Bi2O5 in C2/c, #15 by r²SCAN -> formation energy -0.76 eV per atom
Bi2Ag in P-3m1, #164, on the lattice of HgBi2 by PBEsol+D3 (remark: doubtful) -> mean Fermi velocity 7.826 10⁵ m/s
rock-salt ZnO in Fm-3m, +0.75% uniaxial strain along [001] by mBJ -> theoretical band gap 2.80 eV; vs experiment: unstrained ZnO (phase not stated): band gap = 3.37 eV (direct, bulk, approximate)
RuCo3 in P-6m2, #187 by GGA-PBEsol -> formation energy 0.11 eV per atom
Ni7Co in R-3m by r²SCAN -> density of states within about 0.2 eV of the Fermi level 1.031 states/eV per atom, spin polarisation near the Fermi level -69.61 %, largest spin moment on one atom 2.107 μB
AlGa5P4Sb2 in P3m1, #156 by r²SCAN -> lattice constant a 4.003 Å, lattice constant c 19.89 Å, density 4.472 g/cm³, mean distance to the nearest neighbour 2.410 Å
Pt3Ge in P6_3/mmc, #194, on the lattice of Ni3Ge by HSE -> density of states within about 0.2 eV of the Fermi level 0.318 states/eV per atom
krypton (Kr) in Fm-3m, #225 by HSEsol -> theoretical smallest direct gap 8.616 eV; vs experiment: Kr (solid, Fm-3m): band gap = 11.61 eV
Al2In2PAs3 in P3m1, #156 by r²SCAN -> lattice constant a 4.114 Å, lattice constant c 13.60 Å, density 4.495 g/cm³, mean distance to the nearest neighbour 2.490 Å
calcium hydride fluoride (CaHF) in P4_222, #93 by HSE -> volume 13.5 Å³ per atom
BaPbTi2O6 in Amm2 by MACE-MPA-0 (machine-learned potential) -> formation energy -2.85 eV per atom
YGe3 in Cmcm, at 6 GPa by vdW-DF-cx -> density of states within about 0.2 eV of the Fermi level 0.295 states/eV per atom
Zr6GeSb2 in P-62c, #190 by PET-MAD-S 1.6 (machine-learned potential) -> shear modulus (Hill average) 45.88 GPa, Young's modulus (Hill average) 121.6 GPa, highest zone-centre vibration of the computed cell 270.1 cm⁻¹, Poisson's ratio (Hill average) 0.325, longitudinal speed of sound in a polycrystal 4.950 km/s, transverse speed of sound in a polycrystal 2.521 km/s
Co2Fe2Si in R-3m, #166 by PET-OMat-S (machine-learned potential) (remark: without LO-TO splitting) -> highest zone-center phonon 320 cm⁻¹
Al2Co3Ta in P4/mmm, #123 by GGA-PBEsol -> formation energy -0.49 eV per atom
Pb2Al2O5 in Immm by WC -> theoretical smallest direct gap 2.209 eV
W6Nb7O30 in P3, #143 by r²SCAN -> lowest optical phonon at the zone centre (negative if imaginary) -67.70 cm⁻¹
NiPd2TiGe2 in P-4m2, #115 by LDA (remark: doubtful: it includes the strain energy of another functional's geometry) -> formation energy -0.36 eV per atom
C13H12N2O2 in P-1, #2, +0.8% biaxial strain in the (001) plane by HSE06+D3 -> volume 9.5 Å³ per atom; vs experiment: unstrained C13H12N2O2 (P-1): volume = 10.06 Å³/atom (298 K, diffraction)
AlAu3Mn in P2_1/m, #11 by PBEsol+DMFT -> largest lasting moment of a d shell in the paramagnet 3.780 μB, largest instantaneous moment of a d shell 3.879 μB
BiHfZr2N4 in P2/m by GGA-PBEsol -> lowest optical phonon at the zone centre (negative if imaginary) 39.97 cm⁻¹
Nb10W in C2/m by GGA-PBEsol (remark: without LO-TO splitting) -> highest zone-center phonon 222 cm⁻¹
Ta3Fe5 in Cmmm by GGA-PBEsol -> reflectance at 589 nm 59.99 %, refractive index at 589 nm 4.650, extinction coefficient at 589 nm 3.816, refractive index at 193 nm 1.202, extinction coefficient at 193 nm 2.837
H5NCl2 in Imm2 by DD-RSH-CAM -> theoretical smallest direct gap 9.166 eV